DFT results

Calculations on PdTaSi in P-62m, no. 189 with MACE-MPA-0 (machine-learned potential) yield a bulk modulus K of 210 GPa. In the lab, Ga2SeTe2 (defect zincblende, periodic 2D vacancy structures, F-43m) shows a bulk modulus of 45 GPa (powder, 300 K, high-pressure X-ray diffraction in diamond anvil cell). With LDA, we obtain for Ga<sub>2</sub>SeTe<sub>2</sub> in Imm2, no. 44 a bulk modulus K of 32 GPa.